Computed values

1. orthorhombic TiLa3O4Cl5 (Pnma, orthorhombic): r2SCAN mean atomic volume 19.4 Å^3/atom
2. monoclinic Be4CdZn2STe6 (Cm, monoclinic): r2SCAN (remark: doubtful) hole effective mass (harmonic mean over directions) 0.355 m0
3. tetragonal ZnNi2Sc (P4/mmm, tetragonal): MS0 DOS near EF (about ±0.2 eV) 0.380 states/eV per atom, mean Fermi velocity ⟨vF⟩ 4.977 10⁵ m/s
4. trigonal Bi2Zn (P-3m1, trigonal): vdW-DF2 (remark: without LO-TO splitting) highest optical phonon frequency at Γ 87 cm⁻¹
5. rhombohedral AlTiO3 (R-3, rhombohedral): PBEsol DOS near EF (about ±0.2 eV) 0.390 states/eV per atom, spin polarization near EF 97.50 %, largest local spin magnetic moment μ_spin 0.828 μB
6. Be2BO3H (R-3c), +3% biaxial strain in the (0001) plane: HSE06 mean atomic volume 9.9 Å^3/atom
7. CoCu2Al4 (C2/m), +1% biaxial strain in the (001) plane: LDA DOS near EF (about ±0.2 eV) 0.518 states/eV per atom
8. orthorhombic Cu3Pt2Co (Pmmm, orthorhombic), +1.5% biaxial strain in the (001) plane: PBEsol DOS near EF (about ±0.2 eV) 0.735 states/eV per atom, spin polarization near EF -48.23 %, largest local spin magnetic moment μ_spin 1.873 μB, magnetocrystalline anisotropy energy density (positive for an easy axis) 0.503 MJ/m³, M_orb for the most magnetic atomic species 0.023 μB, strain energy Es 5.854 meV atom⁻¹
9. TiMo3S2Se6 (P3m1): r2SCAN+rVV10 R(589 nm) 39.66 %, refractive index at 589 nm 4.296, 589 nm extinction coefficient 0.654, refractive index at 193 nm 1.317, 193 nm extinction coefficient 2.108
10. monoclinic C10H8N6 (P21, monoclinic), at 0.5 GPa: HSE06+D3 CBM effective mass 3.49 m0
11. orthorhombic Sc4SiPS2 (Cmme, orthorhombic): PBEsol D_calc 3.485 g/cc, avg. NN distance rNN 2.610 Å, lattice parameter along the a axis 7.419 Å, cell parameter along the b axis 10.49 Å, c-axis lattice parameter 7.417 Å
12. rhombohedral Li2RbSbCl6 (R-3, rhombohedral): SevenNet-l3i5 (machine-learned potential) mean atomic volume 30.4 Å^3/atom
13. rhombohedral MoNiMn2O6 (R3, rhombohedral): LDA+U theoretical bandgap energy 0.00 eV
14. hexagonal AgCaAs (P63mc, hexagonal): vdW-DF2 mean atomic volume 24.4 Å^3/atom [expt.: AgCaAs (P-62m): volume = 21.32 Å³/atom (diffraction)]
15. SnP (Cmc21): r2SCAN+D3(BJ) hole effective mass (harmonic mean over directions) 0.379 m0
16. monoclinic B2SbAs (Cm, monoclinic), Cm order with 56% unlike pairs: r2SCAN ΔHf 0.17 eV/atom
17. epsilon-iron monosilicide, at 12 GPa: GLLB-SC theoretical bandgap energy 0.36 eV [expt.: FeSi (B20, P213) at ambient pressure: band gap = 0.06 eV (approximate value)]
18. tetragonal CuSrTeF (P4/nmm, tetragonal): r2SCAN+D3(BJ) ΔHf -2.14 eV/atom
19. orthorhombic W3C (tritungsten carbide) (Pnma, orthorhombic), on the lattice of Cr3C: PET-OMat-S (machine-learned potential) modulus of rigidity (Hill average) 319.1 GPa, isotropic Young's modulus in the Voigt–Reuss–Hill (VRH) scheme 865.3 GPa, polycrystalline Poisson's ratio ν (Hill average) 0.356, polycrystalline P-wave velocity 7.690 km s⁻¹, vt (polycrystal) 3.639 km s⁻¹, elastic-constant Debye temperature TD 571.5 K
20. Hf2Co3NiSi4 (C222): HSE06 ΔHf -0.64 eV/atom
21. orthorhombic GaVO4 (gallium orthovanadate) (Cmcm, orthorhombic), +1.5% uniaxial strain along [100], other dimensions held: PET-OMat-S+D3(BJ) (machine-learned potential) strain energy Es 2.017 meV atom⁻¹, axial stress under uniaxial loading (tensile positive) 3.618 GPa
22. tetragonal CuRh4Mo (I422, tetragonal): LDA DOS near EF (about ±0.2 eV) 1.183 states/eV per atom
23. monoclinic Ge3Si (P21/m, monoclinic), +2% biaxial strain in the (001) plane: r2SCAN strain energy Es 9.751 meV atom⁻¹, direction-averaged in-plane stress σip (positive for tension) 3.568 GPa
24. trigonal B4P2AsSb (P3m1, trigonal): HSE12 theoretical bandgap energy 0.90 eV